Computed values

Calculations on BeZnGe2As2P2 (space group C2) with PBE+D3 yield a formation enthalpy of -0.2 eV per atom.

Calculations on Ge3Si3N8 (space group R-3m) with SevenNet-0 (machine-learned potential) yield an arithmetic mean of the Voigt and Reuss shear moduli of 153.4 GPa, a Hill-averaged Young's modulus of 386.2 GPa, an elastic stiffness c11 of 522.6 GPa, an elastic stiffness c12 of 159.9 GPa, an elastic stiffness c13 of 111.5 GPa and an elastic stiffness c33 of 587.8 GPa.

Calculations on a 2D form of In2Al3GaSe4S2 with PET-OMat-S (machine-learned potential) yield a ΔE_mix vs. isostructural 2D InGa2Se2S and 2D InAl2Se2S of -4.607 meV per atom.

Calculations on the (10-11) surface plane of CaZn2As2 (space group P-3m1) (9.7 Å thick film) with revPBE+D3(BJ) yield an ionization energy of 4.3 eV.

Calculations on the (11-20) surface of Si2CGe (space group P3m1) (7.1 Å film) with DFT (LDA) yield a CBM depth below vacuum of 4.6 eV.

Calculations on Hf5TiCr2N8 (space group I4/mmm) with DFT-PBEsol yield a N(E) within ~0.4 eV of EF of 0.371 states/eV per atom, a spin polarisation in the vicinity of the Fermi level of 8.98 %, a largest local magnetic moment (spin contribution) of 2.500 μ_B and an energy of mixing ΔE_mix (reference states: Ti3CrN4 and Hf3CrN4, both in space group P4/mmm) of 9.738 meV per atom.

Calculations on AgGaO2 (space group P3m1) with MACE-MPA-0 (machine-learned potential) (remark: without LO-TO splitting) yield a highest optical phonon frequency at Γ of 713 cm⁻¹. In the lab, AgGaO2 (3-layer polytype, R-3m) shows a highest zone-centre phonon of 674 cm⁻¹ (powder, Raman).

With DFT (r2SCAN), we obtain for Se_{Cl} (site 2 of 2) in K4Na4AsPCl2 (space group Pm) (1 of 4 replaced) a substitutional energy of 0.6 eV.

With DFT-PBEsol, we obtain for AlIn2P2As (space group Cm) a directionally averaged hole effective mass (harmonic mean) of 0.204 m_0 and an energy of mixing ΔE_mix (reference states: In3P2As and Al3P2As, both in space group Cm) of 10.71 meV per atom.

With PET-MAD-S 1.6 (machine-learned potential), we obtain for HfNbN2 (space group C2/m) a mean atomic volume of 11 Å3/atom.

With DFT-PBEsol, we obtain for the (10-10) surface plane of wurtzite ZnS (6.6 Å thick film) an ionization energy of 6.0 eV. Measurements on ZnS (phase not stated) find an ionisation energy of 7.5 eV (photothreshold).

With DFT-PBEsol, we obtain for Mo3CP2 (space group R32) a mean atomic volume of 13 Å3/atom.

With DFT-PBEsol, we obtain for L10 AgAu (space group P4/mmm) a bulk resistivity × MFP, c direction of 9.788 10⁻¹⁶ Ω m² and a mixing energy relative to Au and Ag in the Fm-3m structure of -62.82 meV per atom.

With DFT-PBEsol, we obtain for Mn_{Sc} in ScZrGa2Ge2 (space group C2) (1 of 6 replaced) a N(E) within ~0.4 eV of EF of 0.435 states/eV per atom, a spin polarisation in the vicinity of the Fermi level of 2.16 %, a net spin magnetisation per cell of 2.518 μ_B and a largest local magnetic moment (spin contribution) of 2.840 μ_B.

Calculations on Mg2CdZnO4 (space group R-3m) with SevenNet-0 (machine-learned potential) yield a mean atomic volume of 11 Å3/atom.

Calculations on As_{Si} in SiGe (space group Iba2) (12.5% As doping) with RPBE yield a N(E) within ~0.4 eV of EF of 0.247 states/eV per atom.